Computed values

With DFT-HSE06, we obtain for Tl2HSBr (space group P4mm) a lowest Γ-point phonon frequency excluding acoustic modes (imaginary reported as negative) of -72.81 cm-1. Calculations on SrSbAs (space group Cmcm) (on the lattice of SrBiAs) with optB86b-vdW (remark: doubtful) yield a N(E) within ~0.2 eV of E_F of 0.329 states/eV per atom. With optB88-vdW, we obtain for ZrSnS3Se (space group P3m1) a lowest Γ-point phonon frequency excluding acoustic modes (imaginary reported as negative) of 26.63 cm-1. With DFT-PBEsol, we obtain for Ti4GaGe (space group P4/mmm) an average volume per atom of 15.7 Å3/atom. With HISS, we obtain for PtPdSn4 (space group P4/mmm) an average volume per atom of 22.4 Å3/atom. Calculations on Zn2Ga2O5 (space group R3m) (-1.5% biaxial strain in the (10-10) plane) with r2SCAN+D4 yield a strain energy of 3.577 meV per atom and a mean in-plane normal stress in the tension-positive convention of -3.531 GPa. Experimentally, SnSb (phase not stated) has a band gap of 0 eV (a metal, no gap). Calculations on rock-salt SnSb (space group Fm-3m) with HSE12s yield a theoretical band gap E_g of 0.00 eV. In the lab, CsVI3 (P63/mmc) shows an ordered moment of 1.64 μB (CsNiCl3 type, for V, neutron diffraction). With PBEsol+SOC, we obtain for CsVI3 (space group P63/mmc) (remark: not the ground state) a maximum local spin moment of 2.617 μB and a largest absolute orbital contribution to an atom's magnetic moment of 0.031 μB. Calculations on HfSn2GeO8 (space group C2/m) with OFR2 yield a ΔH_f of -2.18 eV/atom. Calculations on TaV2S5Se (space group P3m1) with DFT-PBEsol (remark: doubtful: it includes the strain energy of another functional's geometry) yield a ΔH_f of -1.00 eV/atom. Experiment gives InTe (Fm-3m) a volume of 29.22 Å³/atom (diffraction). Calculations on InTe (space group Fm-3m) with MS-B86bl yield an average volume per atom of 30.1 Å3/atom. With DFT-r2SCAN, we obtain for Zr4AgAu3Zn4 (space group Imm2) a ΔH_f of -0.43 eV/atom. Calculations on TiAl2 (space group Cmmm) (+6.75% shear strain between [100] and [001]) with mBEEF yield a N(E) within ~0.2 eV of E_F of 0.399 states/eV per atom, a strain energy of 20.75 meV per atom and a shear stress τ of 6.423 GPa. Calculations on SnPb5Si2 (space group Amm2) with DFT-r2SCAN yield a N(E) within ~0.2 eV of E_F of 0.182 states/eV per atom. With r2SCAN+rVV10, we obtain for Sn2TiO4 (space group P-3m1) a direction-averaged hole mass m_h (harmonic mean) of 1.469 mₑ. Calculations on KCd2InSe4 (space group I-42m) (+2% biaxial strain in the (001) plane) with DFT-PBEsol (remark: doubtful: it relaxed to a cell whose proportions differ from the given one's by over 8%) yield an average volume per atom of 30.3 Å3/atom.